eta-AuSn4 (space group Ccce) by r2SCANh => a-axis lattice constant 6.540 Å, unit-cell edge length b 11.885 Å, unit cell dimension c 6.515 Å [expt.: a = 6.547, b = 11.757, c = 6.496 Å (X-ray diffraction, on the paper's own axes)]
orthorhombic SiS2 (space group Ibam) by HSE06 => a-axis lattice constant 6.285 Å, unit-cell edge length b 10.923 Å, unit cell dimension c 5.562 Å [expt.: a = 5.564 Å (structure determination, on the paper's own axes)]
PbCu2O2 (space group C2/c) by revPBE+D3 => a-axis lattice constant 8.095 Å, unit-cell edge length b 8.068 Å, unit cell dimension c 6.151 Å, ∠(a, c) 133.48 ° [expt.: a = 8.223, b = 8.289, c = 6.015 Å (diffraction, on the paper's own axes)]
chalcopyrite CdSiAs2 by RPBE => a-axis lattice constant 6.040 Å, unit cell dimension c 11.172 Å [expt.: a = 5.885, c = 10.881 Å (chalcopyrite, 298 K)]
ferrosilite (FeSiO3) (space group Pbca) by B3LYP => a-axis lattice constant 5.367 Å, unit-cell edge length b 18.568 Å, unit cell dimension c 9.300 Å [expt.: a = 5.237, b = 18.418, c = 9.078 Å (297 K, diffraction, on the paper's own axes)]
GdAgGe (space group P-62m) by PBE => a-axis lattice constant 7.231 Å, unit cell dimension c 4.266 Å [expt.: a = 7.154, c = 4.237 Å (single crystal, single-crystal X-ray diffraction)]
BiO(IO3) (space group Pca2_1) by PBE => a-axis lattice constant 5.724 Å, unit-cell edge length b 11.296 Å, unit cell dimension c 5.801 Å [expt.: a = 5.658, b = 11.039, c = 5.748 Å (296 K, diffraction, on the paper's own axes)]
Zn2MoO4(TeO3) (space group P2_1) by r2SCAN => a-axis lattice constant 5.165 Å, unit-cell edge length b 8.425 Å, unit cell dimension c 7.268 Å, ∠(a, c) 99.49 °
K2CuNbS4 (space group Fddd) by r2SCAN => a-axis lattice constant 5.543 Å, unit-cell edge length b 13.192 Å, unit cell dimension c 23.222 Å [expt.: a = 5.585, b = 13.132, c = 23.126 Å (diffraction, on the paper's own axes)]
AlVTe2O8 (space group P2_1/c) by MS2 => a-axis lattice constant 7.964 Å, unit-cell edge length b 4.826 Å, unit cell dimension c 17.600 Å, ∠(a, c) 112.80 ° [expt.: a = 7.935 Å (298 K, X-ray diffraction, on the paper's own axes)]
FeB-type YNi by revPBE+D3 => a-axis lattice constant 6.906 Å, unit-cell edge length b 4.169 Å, unit cell dimension c 5.351 Å [expt.: a = 7.156, b = 4.124, c = 5.515 Å (diffraction, on the paper's own axes)]
defect chalcopyrite HgGa2Se4 by revTPSS => a-axis lattice constant 5.802 Å, unit cell dimension c 10.834 Å [expt.: a = 5.72, c = 10.762 Å (tetragonal, ordered phase)]
Mo5Ge3 (space group P6_3/mcm) by r2SCAN+D3 => a-axis lattice constant 7.383 Å, unit cell dimension c 5.088 Å
A15 Mo3Si (space group Pm-3n) by r2SCAN+rVV10 => a-axis lattice constant 4.875 Å [expt.: a = 4.888 Å (A15)]
K2Au2SnS4 (space group P-1) by r2SCAN0 => a-axis lattice constant 7.390 Å, unit-cell edge length b 8.245 Å, unit cell dimension c 9.220 Å, unit-cell parameter α 71.95 °, ∠(a, c) 82.11 °, lattice angle γ 68.28 °
SrGa2S4 (space group Fddd) by r2SCAN0 => a-axis lattice constant 12.208 Å, unit-cell edge length b 20.548 Å, unit cell dimension c 21.004 Å [expt.: a = 12.222, b = 20.501, c = 20.843 Å (orthorhombic layered, single crystal, 293 K, Fddd setting, single-crystal XRD, on the paper's own axes)]